DFT results

PBE gives the (010) surface of CuInTe2 (C2/m) (8.3 Å film) a surface energy of 0.27 J/m².
PBE predicts that a neutral arsenic-on-indium antisite defect in ordered InSb0.75As0.25 (P-43m, no. 215) (32-atom host supercell, chemical potentials taken from the elemental phases) has a defect formation energy of 1.20 eV.
vdW-DF-C09 gives the (110) CoAuAgGa surface (P4mm, no. 99) (slab thickness = 6.1 Å) a work function of 4.63 eV.
r²SCAN gives the neutral magnesium vacancy in MgAlB4 (Immm, no. 71) (24 atoms per supercell) a density of states within about 0.4 eV of the Fermi level of 0.187 states/eV per atom.
PET-OMAD-S (machine-learned potential) gives a neutral tellurium-on-copper antisite defect in stannite Cu2ZnGeTe4 (biaxially strained by -0.5% in the (001) plane (ordered-cell indices), supercell of 32 atoms, chemical potentials of the pure elements) a defect formation energy of 1.85 eV.
LDA predicts that the (11-20) α-Ti surface (slab thickness = 5.8 Å) has a surface energy of 2.38 J/m². Measurements on Ti (P63/mmc) find a mean surface energy of 1.7 J/m².
PBE predicts that InGa2AsSb2 (P3m1, no. 156) has a lattice constant a of 4.389 Å, a lattice constant c of 10.80 Å, a density of 5.277 g/cm³, a mean distance to the nearest neighbour of 2.631 Å and a shortest distance between two atoms of 2.496 Å.
r²SCAN predicts that the (0001) Co3Ru surface (P63/mmc, no. 194) (slab thickness = 6.0 Å) has a calculated band gap of 0.00 eV.
r²SCAN predicts that 3R-NbSe2 (R3m) has a density of states within about 0.2 eV of the Fermi level of 0.846 states/eV per atom and a mean Fermi velocity of 2.615 10⁵ m/s.
LDA gives the (010) surface of TiCoNi2Al2 (Amm2) (6.2 Å film) (remark: doubtful: it includes the strain energy of another functional's geometry) a surface energy of 2.22 J/m².
PBEsol gives InGaN2 (P3m1) (under +2.4% of biaxial strain in the (0001) plane (on the ordered crystal's own axes)) a calculated widest gap near the Fermi level of 0.224 eV and a calculated gap between filled and empty levels of 0.224 eV. Experiment gives In0.5Ga0.5N (alloy, wurtzite, P63mc) a band gap of 1.75 eV (film, 295 K, optical absorption).
PBEsol gives MnFeB2 (Pmn21, no. 31) a volume of 7.9 Å³ per atom.
MACE-MPA-0 (machine-learned potential) predicts that the (100) WMo5 surface (P2/m, no. 10) (slab thickness = 8.2 Å) has a surface energy of 3.28 J/m².
PBE gives the (11-20) ordered InP0.5Sb0.5 surface (P3m1, no. 156) (slab thickness = 6.7 Å) an ionization potential of 5.00 eV.
MS2 gives AlIn3P4 (P-43m) (remark: doubtful: it includes the strain energy of another functional's geometry) an energy of mixing from InP and AlP in the F-43m structure of 9.847 meV/atom.
LDA predicts that Nb2WMo2 (C2/m, no. 12) has a volume of 16.0 Å³ per atom.
HSE06@PBE gives the (111) Cs2HfCl6 surface (Fm-3m, no. 225) (slab thickness = 17.8 Å) a calculated band gap of 5.82 eV. Experimentally, bulk Cs2HfCl6 (Fm-3m) has an optical gap of 5.6 eV (powder, photoluminescence excitation maximum of the intrinsic 375 nm emission).
PBEsol predicts that a slab model of the (001) surface of NiCu6 (around 8 Å thick, {311} surface in the parent cubic setting, substitutional Ag on the outermost Cu sites) has a density of states within about 0.2 eV of the Fermi level of 0.419 states/eV per atom.
PET-OMAD-S+D3(BJ) (machine-learned potential) gives Bi substituting for Sn in anatase-type SnO2 (I41/amd) (1 in 10) a substitution energy of 2.76 eV.
PBEsol gives the (010) MgYRu surface (Cmcm, no. 63) (slab thickness = 13.6 Å) a mean distance to the nearest neighbour of 2.755 Å, a distance between the film's outermost nuclei of 12.36 Å and a shortest distance between two atoms of 2.502 Å.
r²SCAN gives the (11-20) YScInN3 surface (P3m1, no. 156) (slab thickness = 6.6 Å) an ionization potential of 3.88 eV.
MEAM (force field) predicts that Co3Cu (Pm-3m, no. 221) has a shear modulus (Hill average) of 79.82 GPa, a Young's modulus (Hill average) of 208.2 GPa, a highest zone-centre vibration of the computed cell of 232.4 cm⁻¹, an energy of mixing from Cu and Co in the Fm-3m structure of 131.0 meV/atom, a Poisson's ratio (Hill average) of 0.304 and a longitudinal speed of sound in a polycrystal of 5.688 km/s.
PBE gives ordered AlP0.5As0.25Sb0.25 (Pmm2, no. 25) (remark: doubtful) a mean electronic relative permittivity of 9.646 and a long-wavelength refractive index (mean over directions) of 3.106.
r²SCAN predicts that the (110) rocksalt PbSe surface (Fm-3m, no. 225) (slab thickness = 11.0 Å) has a calculated smallest direct gap of 0.416 eV. When bulk PbSe (rocksalt, Fm-3m) is measured, the smallest direct gap is 0.29 eV (300 K, direct).